intermetallic HfAu₅ (space group Cmmm) by HSE06 → DOS within ~0.2 eV of EF 0.352 states/eV per atom
ZrPdIn2 (space group P4/mmm), (110) surface, 6.8 Å film by MVS (remark: doubtful) → DOS within ~0.2 eV of EF 0.712 states/eV per atom
intermetallic SrIn₂Bi (space group Pmmn), (100) surface plane, t_film = 9.7 Å by vdW-DF2 → DOS within ~0.2 eV of EF 0.369 states/eV per atom
PuOs₂Si₂ (plutonium osmium silicide) (space group I4/mmm), (100) surface plane, t_film = 4.1 Å by PBEsol → DOS within ~0.2 eV of EF 1.903 states/eV per atom, spin polarization around the Fermi energy 57.33 %
intermetallic ScZr₃Cu₄ (space group P4/mmm), (110) surface plane, t_film = 4.5 Å by r²SCAN+SOC → DOS within ~0.2 eV of EF 1.066 states/eV per atom
ZrPt6Zn5 (space group Cmmm), (010) surface, 18.0 Å film by r2SCAN → DOS within ~0.2 eV of EF 0.398 states/eV per atom
Au7Ag2 (space group P-31m) by PBEsol+SOC → DOS within ~0.2 eV of EF 0.274 states/eV per atom
Ti₆O (titanium oxide) (space group Cmmm), (010) surface plane, t_film = 4.1 Å by v2-sregTM → DOS within ~0.2 eV of EF 1.588 states/eV per atom
CaAuAs (calcium gold arsenide), (112̄0) slab, slab thickness of about 11 Å, indexed in the ordered cell, As atoms nearest the surface replaced with P by rev-vdW-DF2 → DOS within ~0.2 eV of EF 0.248 states/eV per atom
intermetallic Ag₂CuIn₄ (space group C2/m), (100) surface plane, t_film = 11.9 Å by HSE06 → DOS within ~0.2 eV of EF 0.294 states/eV per atom
Sc₂InN (scandium indium nitride) (space group Cmcm) by BLYP → DOS within ~0.2 eV of EF 0.711 states/eV per atom
intermetallic Pd₂Au₆Al (space group C2/m), (110) surface plane, t_film = 11.6 Å by r2SCAN → DOS within ~0.2 eV of EF 0.335 states/eV per atom
Hf₅Te₄ (hafnium telluride) (space group I4/m) by r2SCAN → DOS within ~0.2 eV of EF 0.556 states/eV per atom
intermetallic TaRh₄Al₅ (space group P4/mmm), (110) surface plane, t_film = 8.3 Å by r2SCAN → DOS within ~0.2 eV of EF 0.458 states/eV per atom
Co₂AsTe₂ (space group P6₃/mmc), 2D slab, 2 ML by r²SCAN+D3(BJ) → DOS within ~0.2 eV of EF 0.440 states/eV per atom
LaCoPO (lanthanum cobalt oxyphosphide), (100) slab, ~10 Å thick, outermost La replaced by Lu by PBEsol (remark: doubtful) → DOS within ~0.2 eV of EF 0.308 states/eV per atom
intermetallic GaAl₅ (space group P6̄m2), (112̄0) surface plane, t_film = 4.3 Å by MS0 (remark: doubtful) → DOS within ~0.2 eV of EF 0.408 states/eV per atom
intermetallic SrAu₃ (space group R3̄m), (101̄0) surface plane, t_film = 12.1 Å by r²SCAN+SOC → DOS within ~0.2 eV of EF 0.264 states/eV per atom
TiNbCN (space group C2/m), (100) surface, 8.7 Å film by PBEsol → DOS within ~0.2 eV of EF 0.418 states/eV per atom
intermetallic HfZr₂Zn₃ (space group P4/mmm), (101) surface plane, t_film = 12.4 Å by vdW-DF-C09 → DOS within ~0.2 eV of EF 0.847 states/eV per atom
intermetallic BaCaZn, (100) slab, slab thickness of about 14 Å, indexed in the ordered cell, Ca atoms nearest the surface replaced with Cd by PBEsol → DOS within ~0.2 eV of EF 1.007 states/eV per atom
NbCrS₅ (niobium chromium sulfide) (space group P2₁/m), 2D slab, 2 ML by HSE06 → DOS within ~0.2 eV of EF 0.178 states/eV per atom, spin polarization around the Fermi energy 43.38 %, maximum spin magnetic moment on a single atom 2.860 μB
intermetallic Ba₄AgIn (space group P4/mmm), (101) surface plane, t_film = 15.9 Å by HISS → DOS within ~0.2 eV of EF 0.922 states/eV per atom
SrRuPF (space group P4/nmm), (100) surface plane, t_film = 8.0 Å by vdW-DF3-opt1 → DOS within ~0.2 eV of EF 0.352 states/eV per atom
Ni₈SnAs₂ (nickel tin arsenide) (space group P1̄), (001) surface plane, t_film = 6.0 Å by r2SCAN → DOS within ~0.2 eV of EF 0.978 states/eV per atom
intermetallic TiCo₂Sn (space group P4/mmm) by LDA → DOS within ~0.2 eV of EF 0.988 states/eV per atom, ⟨vF⟩ 1.945 10⁵ m/s, spin polarization around the Fermi energy -13.59 %, maximum spin magnetic moment on a single atom 0.521 μB [observed: TiCo2Sn (Fm-3m): ordered moment 1.03 μB (for Co, Moment per Co)]
Y₂SiSe (space group R3̄m) by r2SCAN → DOS within ~0.2 eV of EF 0.170 states/eV per atom, ⟨vF⟩ 5.077 10⁵ m/s
Zr₆N₂O (space group Pnnm), (001) surface plane, t_film = 9.7 Å by PBEsol → DOS within ~0.2 eV of EF 0.704 states/eV per atom
intermetallic CaPtGa (space group P6̄m2), (112̄0) surface plane, t_film = 4.3 Å by PBEsol (remark: doubtful) → DOS within ~0.2 eV of EF 0.505 states/eV per atom
intermetallic Y₄RuIr₂ (space group R3̄m) by r²SCAN+D3(BJ) → DOS within ~0.2 eV of EF 0.466 states/eV per atom
intermetallic Ti₂TaBi (space group P4/mmm), (110) surface plane, t_film = 4.9 Å by r2SCAN → DOS within ~0.2 eV of EF 1.368 states/eV per atom
LaRhSi₂ (lanthanum rhodium silicide) (space group P2₁/m), (100) surface plane, t_film = 8.8 Å by r²SCAN+SOC → DOS within ~0.2 eV of EF 0.437 states/eV per atom